DFT results

hexagonal Ti6VSiC4 [P-6m2] / SevenNet-l3i5 (machine-learned potential) / lowest optical phonon frequency at Γ (imaginary shown as negative) 59.77 cm⁻¹
monoclinic Mg3Be3Zn2S8 [C2/m] / MACE-MPA-0+D3(BJ) (machine-learned potential) / lowest optical phonon frequency at Γ (imaginary shown as negative) -64.32 cm⁻¹
rhombohedral InGaNAs [R3m] / MACE-MPA-0 (machine-learned potential) / lowest optical phonon frequency at Γ (imaginary shown as negative) 66.16 cm⁻¹
VNiP [F-43m] / SevenNet-l3i5 (machine-learned potential) / lowest optical phonon frequency at Γ (imaginary shown as negative) 206.5 cm⁻¹
rhombohedral ordered PbS0.5Se0.5 [R-3m] / r2SCAN+rVV10 / lowest optical phonon frequency at Γ (imaginary shown as negative) 49.06 cm⁻¹
ScSbSeTe2, ultrathin sheet / DFT (PBEsol) / lowest optical phonon frequency at Γ (imaginary shown as negative) 53.17 cm⁻¹
trigonal ordered Nb0.5Ta0.5N [P-3m1] / PET-OMat-S (machine-learned potential) / lowest optical phonon frequency at Γ (imaginary shown as negative) 140.4 cm⁻¹
beta-tin Si [I4_1/amd] / RPBE / lowest optical phonon frequency at Γ (imaginary shown as negative) 132.2 cm⁻¹
trigonal HfSnS2Se2 [P3m1], -0.75% axial strain in the [11-20] direction / rVV10 / lowest optical phonon frequency at Γ (imaginary shown as negative) 18.98 cm⁻¹
orthorhombic ordered Sn0.25Ge0.25Si0.5O2 [Pmmm] / MACE-MPA-0 (machine-learned potential) / lowest optical phonon frequency at Γ (imaginary shown as negative) 75.45 cm⁻¹
In2Ga2AlN5 [R3m] / PET-OMat-S (machine-learned potential) / lowest optical phonon frequency at Γ (imaginary shown as negative) 62.04 cm⁻¹
orthorhombic ordered TaGa0.5Al0.5 [Pmmm] / SevenNet-0 (machine-learned potential) (remark: doubtful: it relaxed to a cell whose proportions differ from the given one's by over 8%) / lowest optical phonon frequency at Γ (imaginary shown as negative) 46.85 cm⁻¹
trigonal CaZnSSe [P3m1] / DFT-LDA / lowest optical phonon frequency at Γ (imaginary shown as negative) -30.83 cm⁻¹ / average ε_∞ 5.408 / static refractive index n(0) averaged over directions 2.326
CoNi2B3 [C2/m] / PET-OMat-S (machine-learned potential) / lowest optical phonon frequency at Γ (imaginary shown as negative) 135.9 cm⁻¹
rhombohedral Zn2PI [R3m] / PET-MAD-S 1.6+D3(BJ) (machine-learned potential) / lowest optical phonon frequency at Γ (imaginary shown as negative) 53.09 cm⁻¹
rhombohedral ordered Hg0.5Zn0.5Se [R3m] / optB86b-vdW / lowest optical phonon frequency at Γ (imaginary shown as negative) 27.44 cm⁻¹
InAl3N4 [P3m1] / DFT (PBEsol) / lowest optical phonon frequency at Γ (imaginary shown as negative) 93.87 cm⁻¹ / average ε_∞ 5.374
TaTiGeSi3 [C2] / PET-MAD-S 1.6 (machine-learned potential) / lowest optical phonon frequency at Γ (imaginary shown as negative) 136.4 cm⁻¹
rhombohedral InCrO3 [R3c] / MACE-MPA-0 (machine-learned potential) / lowest optical phonon frequency at Γ (imaginary shown as negative) 139.0 cm⁻¹
hexagonal Na2Be3S4 [P-6m2] / DFT (PBE) (remark: doubtful) / lowest optical phonon frequency at Γ (imaginary shown as negative) 53.80 cm⁻¹
delafossite CuAlO2 [R-3m] / DFT (PBE) / lowest optical phonon frequency at Γ (imaginary shown as negative) 152.1 cm⁻¹ / average ε_∞ 5.512 / static refractive index n(0) averaged over directions 2.348 / Δn (n_e − n_o) -0.307; vs experiment: electronic permittivity = 3.6 (single crystal, along c, refractive index from interference fringes)
ZrTi4N5 [R-3m] / PET-OMat-S (machine-learned potential) / lowest optical phonon frequency at Γ (imaginary shown as negative) 117.0 cm⁻¹
Te-I, pressurized to 3 GPa / PBE+rVV10L / lowest optical phonon frequency at Γ (imaginary shown as negative) 79.76 cm⁻¹
hexagonal IrCuAl6 [P-6m2] / PET-OMat-S (machine-learned potential) / lowest optical phonon frequency at Γ (imaginary shown as negative) -114.3 cm⁻¹
SnSiSSe3, sheet, on the lattice of SnGeSSe3 / PET-OMat-S+D3(BJ) (machine-learned potential) / lowest optical phonon frequency at Γ (imaginary shown as negative) 84.07 cm⁻¹
trigonal LaMn2SbBi [P3m1] / MACE-MPA-0 (machine-learned potential) / lowest optical phonon frequency at Γ (imaginary shown as negative) 55.25 cm⁻¹
CO2 [R32] / PET-OMAD-S (machine-learned potential) / lowest optical phonon frequency at Γ (imaginary shown as negative) -228.0 cm⁻¹
tetragonal RuNiAl2 [P4/mmm], +0.8% axial strain in the [001] direction / RPBE / lowest optical phonon frequency at Γ (imaginary shown as negative) 154.0 cm⁻¹
cassiterite (SnO2) / r2SCAN meta-GGA / lowest optical phonon frequency at Γ (imaginary shown as negative) 118.3 cm⁻¹
rhombohedral ordered Ca0.25Sr0.75O2 [R-3] / SevenNet-l3i5 (machine-learned potential) / lowest optical phonon frequency at Γ (imaginary shown as negative) 90.49 cm⁻¹
CoNi3Si8 [Pmmm], +2% biaxial strain in the (001) plane, other dimensions held / DFT (PBE) / lowest optical phonon frequency at Γ (imaginary shown as negative) 107.5 cm⁻¹
In2S3, sheet / PET-OMat-S (machine-learned potential) / lowest optical phonon frequency at Γ (imaginary shown as negative) -99.38 cm⁻¹